crystal  symmetry  method  formation energy [eV per atom]  measured
hexagonal P4O10  R3c  revPBE+D3  -1.81  formation enthalpy -1505 kJ/mol for P2O5 (from a thermodynamic assessment)
C14 Laves phase Fe2Ta  -  MS2  -0.17  formation enthalpy -13.8 kcal/mol (298 K)